NbSe₂Br₂ (P1̄, no. 2), two-dimensional (2D) nanosheet, layer count 1; PBE+D3(BJ); theoretical VBM–CBM gap: 1.06 eV
ordered In₀.₅Al₀.₅Sb(112̄0) surface (R3m, no. 160), film thickness 11.4 Å; r²SCAN+rVV10; theoretical VBM–CBM gap: 0.83 eV
Na2ReI4Br2, sheet; DFT (r2SCAN); theoretical VBM–CBM gap: 1.64 eV
GaTaTe₄ (P2/m, no. 10), two-dimensional (2D) nanosheet, layer count 1; DFT (r2SCAN); theoretical VBM–CBM gap: 0.00 eV
Bi₄Te₃ (C2/m, no. 12); DFT (r2SCAN); theoretical VBM–CBM gap: 0.00 eV
GaTe, sheet; PBE+D3; theoretical VBM–CBM gap: 1.39 eV
Ga4Bi3Sb (I4mm); DFT (LDA); theoretical VBM–CBM gap: 0.00 eV
ordered Mg₀.₅Zn₀.₅Te(100) surface (Pmn2₁, no. 31), film thickness 6.7 Å; DFT (PBE); theoretical VBM–CBM gap: 2.33 eV
ordered W₀.₇₅Mo₀.₂₅Se₀.₇₅S₀.₇₅Te₀.₅ (Pm, no. 6); GW (G0W0 from PBE); theoretical VBM–CBM gap: 0.90 eV
ZrSiC₂ (P3m1, no. 156); DFT (LDA); theoretical VBM–CBM gap: 0.67 eV
ordered Al₀.₇In₀.₁Ga₀.₂As₀.₄Sb₀.₆ (Pm, no. 6); DFT (r2SCAN); theoretical VBM–CBM gap: 0.74 eV
AgCuIn₆(110) surface (C2/m, no. 12), film thickness 11.7 Å; DFT (PBEsol); theoretical VBM–CBM gap: 0.00 eV
Zr₂NbCN₂ (Cm, no. 8); DFT (LDA); theoretical VBM–CBM gap: 0.00 eV
Sn₆Ge₈Si₃C₃ (Pm, no. 6); HSEsol (remark: doubtful: the step to a band edge, which was taken from another method's bands, may not hold here); theoretical VBM–CBM gap: 0.00 eV
Ga (Cmce, no. 64); PBE+rVV10L; theoretical VBM–CBM gap: 0.00 eV [measured: band gap 0 eV (a metal, no gap)]
trirutile MgTa₂O₆(001) surface, film thickness 9.2 Å; DFT (LDA); theoretical VBM–CBM gap: 2.49 eV [measured: bulk MgTa2O6 (P42/mnm): band gap 4.28 eV (absorption edge in optical transmission)]
ZnTe, (101̄0) thin film, ≈11 Å thick, Te → Se substitution at the outermost Te sites; hybrid DFT (HSE06); theoretical VBM–CBM gap: 2.52 eV
ordered Ge₀.₅Si₀.₅O₂ (P4̄2₁m, no. 113); PBE0@PBE; theoretical VBM–CBM gap: 5.72 eV
ordered In₀.₅Ga₀.₅Se₀.₇₅Te₀.₂₅ (Pm, no. 6), two-dimensional (2D) nanosheet, layer count 1; HSE06@PBE; theoretical VBM–CBM gap: 1.81 eV
BN (P6̄m2, no. 187); rVV10; theoretical VBM–CBM gap: 4.29 eV [measured: optical gap 6.04 eV (deep-UV cryogenic micro-photoluminescence of the exciton)]
WSi₂, (110) thin film, ≈9 Å thick, W → Nb substitution at the outermost W sites; DFT (PBE); theoretical VBM–CBM gap: 0.00 eV
CuPt-ordered Ga₀.₅Al₀.₅As(112̄0) surface (R3m, no. 160), film thickness 6.1 Å; DFT (PBE); theoretical VBM–CBM gap: 0.36 eV
ordered Mg₀.₅Zn₀.₅O(112̄0) surface (P3m1, no. 156), film thickness 9.9 Å; HSE06+D3(BJ); theoretical VBM–CBM gap: 3.67 eV [measured: Mg0.5Zn0.5O (alloy): band gap 4.5 eV (film)]
monoclinic Ga2S3 (Cc), (010) surface, 6.6 Å film; DFT (PBE); theoretical VBM–CBM gap: 1.97 eV [measured: bulk Ga2S3 (monoclinic, Cc): band gap 3.05 eV (single crystal, 300 K, thermoreflectance)]
W₂Mo (C2/m, no. 12); DFT (PBE); theoretical VBM–CBM gap: 0.00 eV
fluorite CdF₂(111) surface (Fm3̄m, no. 225), film thickness 6.2 Å; HSE06@PBE; theoretical VBM–CBM gap: 5.31 eV [measured: bulk CdF2 (Fm-3m): band gap 8.0 eV (approximate)]
NaAgO(110) surface (F4̄3m, no. 216), film thickness 7.9 Å; DFT (PBEsol); theoretical VBM–CBM gap: 0.00 eV
YTeF (P4/nmm), (100) surface, 6.1 Å film; PBE0@PBE; theoretical VBM–CBM gap: 2.76 eV
ZnSe, (110) film, about 10 Å thick, with S for the outermost Se; DFT (PBEsol); theoretical VBM–CBM gap: 1.76 eV
ordered Sn₀.₅Ge₀.₅O₂ (P4̄2₁m, no. 113); PBE0@PBE; theoretical VBM–CBM gap: 3.12 eV
ordered Mg₀.₅Zn₀.₅Se(101̄0) surface (P6₃mc, no. 186), film thickness 3.6 Å; HSE06@PBE; theoretical VBM–CBM gap: 3.41 eV
NbWMo(100) surface (Fmm2, no. 42), film thickness 7.9 Å; DFT (PBEsol); theoretical VBM–CBM gap: 0.00 eV